Simulation summary

1. moganite (SiO$_2$): DFT (PBEsol) mean atomic volume 13.1 Å3/atom [measured: volume 12.67 Å³/atom (298 K, diffraction)]